Ni$_{37}$Os$_{2}$O$_{40}$ (P$\bar{1}$) was studied in r2SCAN+U, where its ρ$_{calc}$ equals 7.17 g cm⁻³ and its signed distance to the hull of all other phases (positive above) equals 76 meV atom⁻¹. Within r2SCAN+U, at the ground state's structure, cubic YHO (F$\bar{4}$3m) is found to have an estimated E$_{C}$ − E_5d(Ce³⁺) of 0.63 eV. Within r2SCAN meta-GGA, the Lu$_{5}$Pd$_{2}$Cu(001) surface (I4/mcm) is found to have a surface formation energy of 1.14 J/m2. PF$_{5}$ (P6$_{3}$/mmc) was studied in r2SCAN+rVV10, where its K$_{0}$ equals 15 GPa. When SrGeO3 (C2/c) is measured, the band gap is 5.2 eV (optical transmission). When SrGeO3 (cubic perovskite, Pm-3m) is measured, the smallest direct gap is 3.5 eV. pseudowollastonite-type SrGeO$_{3}$ was studied in HSE06 hybrid DFT, where its computed direct gap E$_{g}$^dir equals 5.34 eV and its computed fundamental gap including spin–orbit effects equals 5.29 eV. the TiSn$_{3}$O$_{8}$(010) surface (Cmmm) was studied in r2SCAN meta-GGA, where its surface formation energy equals 1.04 J/m2. Within r2SCANh, PbTi$_{8}$Si$_{15}$O$_{48}$ (P1) is found to have a computed band gap of 4.18 eV. Within r2SCAN+U, Mg$_{3}$Mo$_{7}$O$_{24}$ (P$\bar{1}$) is found to have a ρ$_{calc}$ of 3.28 g cm⁻³ and a signed distance to the hull of all other phases (positive above) of 81 meV atom⁻¹. Ag$_{3}$VO$_{4}$ (C2/c) was studied in r2SCAN+rVV10, where its conduction-band effective mass equals 1.61 m0. Within r2SCAN+rVV10, Y4ZrN4F2 (P-3m1) is found to have a net magnetization of 0.00 μB/atom. Within r2SCAN meta-GGA, PbZn(BO$_{3}$)$_{2}$ (P2$_{1}$/c) is found to have a volume per atom of 10.2 Å³ per atom. Within a learned potential, on a structure that the potential relaxed and DFT didn't, ordered Ta$_{2}$Te$_{0.5}$Se$_{0.5}$ (Pmma) is found to have a V$_{MLIP}$ (MLIP-relaxed geometry, not DFT-relaxed) of 20.28 Å³ per atom, a formation energy from a machine-learning potential on its own relaxed structure without DFT relaxation of -0.418 eV/atom and a MLIP energy above competing phases (MLIP-relaxed structure, no DFT relaxation) of -2 meV atom⁻¹.